Q: What does r2SCAN meta-GGA give for Ga1 Pt6 Sn1 (Fm3̄m, no. 225) (6 GPa)?
A: The atomic volume is 15.3 A^3/atom.

Q: What does rev-vdW-DF2 give for H8 Si1 (I4̄m2, no. 119) (1 GPa)?
A: The atomic volume is 9.8 A^3/atom.

Task: estimate the rVV10 result for C2N4O4S3 (C2/c) (at 3 GPa).
Answer: atomic volume 13.1 A^3/atom
Measurements on C2N4O4S3 (C2/c) at ambient pressure find a volume of 15.61 Å³/atom (293 K, diffraction).

Task: estimate the rMS-RPBEl result for Np1 Ru2 Si2 (I4/mmm, no. 139).
Answer: atomic volume 16.3 A^3/atom
Measurements on it find a volume of 16.33 Å³/atom (diffraction).

Task: estimate the r2SCAN meta-GGA result for Al1 Co4 Mn3 (Fmmm, no. 69).
Answer: atomic volume 11.4 A^3/atom

Task: estimate the PET-MAD-S 1.6 (machine-learned potential) result for Sn (Cmcm, no. 63) (under biaxial strain of -3% in the (001) plane).
Answer: atomic volume 37.1 A^3/atom
Experiment gives unstrained Sn (I41/amd) a volume of 27.06 Å³/atom (298 K, diffraction).

Q: What does PET-OMat-S (machine-learned potential) give for Au1 Fe1 Sb4 (P2/m, no. 10) (under biaxial strain of -1.5% in the (001) plane)?
A: The atomic volume is 23.2 A^3/atom.

Q: What does PET-OMat-S (machine-learned potential) give for Co2 Mg1 Si2 Zn3 (P3m1, no. 156)?
A: The atomic volume is 13.9 A^3/atom.

Task: estimate the DFT (PBEsol) result for Cr1 Fe1 (Pmma, no. 51).
Answer: atomic volume 10.6 A^3/atom

Task: estimate the HSE06+D3(BJ) result for Se2 Ti1 (R3̄m, no. 166).
Answer: atomic volume 22.2 A^3/atom
In the lab, Se2 Ti1 (P-3m1) shows a volume of 21.60 Å³/atom (diffraction).

Q: What does MACE-MPA-0 (machine-learned potential) give for Cu2 V1 (Cmcm, no. 63)?
A: The atomic volume is 12.5 A^3/atom.

Q: What does r2SCAN+D3(BJ) give for S3 Se1 W2 (R3m, no. 160) (15% unlike-species pairs, R3m ordering)?
A: The atomic volume is 18.6 A^3/atom.

Task: estimate the PET-OMat-S (machine-learned potential) result for Co3 Fe2 Pt1 Re4 (P4mm, no. 99).
Answer: atomic volume 13.0 A^3/atom

Task: estimate the DFT-LDA result for Ca4 Se1 Te3 (Cmmm, no. 65).
Answer: atomic volume 28.5 A^3/atom

Task: estimate the r2SCAN meta-GGA result for La1 Mn1 O3 (P4/mbm, no. 127).
Answer: atomic volume 11.9 A^3/atom
In the lab, La1 Mn1 O3 (Pnma) shows a volume of 12.12 Å³/atom (diffraction).

Task: estimate the DFT (PBEsol) result for Cd1 Hg1 S1 Se1 (P3m1, no. 156) (under biaxial strain of -2.4% in the (0001) plane).
Answer: atomic volume 26.1 A^3/atom

Q: What does AM05 give for Ag2 Au1 In1 (P4/mmm, no. 123)?
A: The atomic volume is 17.7 A^3/atom.

Task: estimate the DFT (PBEsol) result for CrFe2Co (I-4m2) (remark: doubtful).
Answer: atomic volume 10.2 A^3/atom

Q: What does GFN1-xTB (tight binding) give for Al4GaNP4 (Imm2) (-2% uniaxial strain along [001])?
A: The atomic volume is 19.6 A^3/atom.

Q: What does MACE-MPA-0 (machine-learned potential) give for S1 Si1 Sr3 (Pm3̄m, no. 221)?
A: The atomic volume is 35.3 A^3/atom.

Q: What does PET-OMat-S (machine-learned potential) give for B2 Co1 Fe1 (Amm2, no. 38)?
A: The atomic volume is 7.9 A^3/atom.

Q: What does r2SCAN meta-GGA give for Co1 Ir1 Mn1 Sn1 (F4̄3m, no. 216)?
A: The atomic volume is 14.7 A^3/atom.

Task: estimate the r2SCAN meta-GGA result for Br2 I1 Tl1 (P6₃/mmc, no. 194).
Answer: atomic volume 49.5 A^3/atom

Task: estimate the r2SCAN meta-GGA result for C2 Si1 Zr1 (P3m1, no. 156) (under biaxial strain of +0.75% in the (0001) plane).
Answer: atomic volume 13.5 A^3/atom

Q: What does r2SCAN+D3(BJ) give for Sc5AsTe4 (Immm)?
A: The atomic volume is 24.0 A^3/atom.

Q: What does SevenNet-0 (machine-learned potential) give for Cr3 Sn1 (Pm3̄n, no. 223)?
A: The atomic volume is 13.3 A^3/atom.

Q: What does r2SCAN meta-GGA give for Ga5 In2 Sb7 (R3m, no. 160)?
A: The atomic volume is 30.7 A^3/atom.

Q: What does HSE06 hybrid DFT give for Te3 Ti2 (R3̄, no. 148) (under biaxial strain of -1.5% in the (101̄0) plane)?
A: The atomic volume is 24.1 A^3/atom.

Task: estimate the rVV10 result for Mg3CdHf4Co6 (Pm).
Answer: atomic volume 16.6 A^3/atom

Task: estimate the DFT (PBEsol) result for Al3 Mn1 Si2 Y3 (P6̄2m, no. 189).
Answer: atomic volume 18.7 A^3/atom

Task: estimate the DFT (PBEsol) result for Ni7 W6 (R3̄m, no. 166) (under biaxial strain of +1.5% in the (0001) plane).
Answer: atomic volume 12.8 A^3/atom

Task: estimate the mBEEF result for Al4 Hf1 Ir5 (P4/mmm, no. 123) (+1.5% [001] uniaxial strain).
Answer: atomic volume 13.9 A^3/atom